First-principles data

crystal & symmetry & case & functional & remark & result & observed \\
\hline
Mn$_{3}$Sn intermetallic & I4/mmm & ε$_{biax}$ = +2.4% in the (001) plane & CHGNet 0.3.0 (machine-learned potential) & doubtful: it relaxed to a cell whose proportions differ from the given one's by over 8% & strain energy 2.008 meV per atom; mean biaxial stress (tension positive) 1.911 GPa & - \\
InP & I4/mcm & - & PET-OMAD-S (machine-learned potential) & - & volume per atom 20.1 A^3/atom & InP (F-43m): volume = 25.27 Å³/atom (diffraction) \\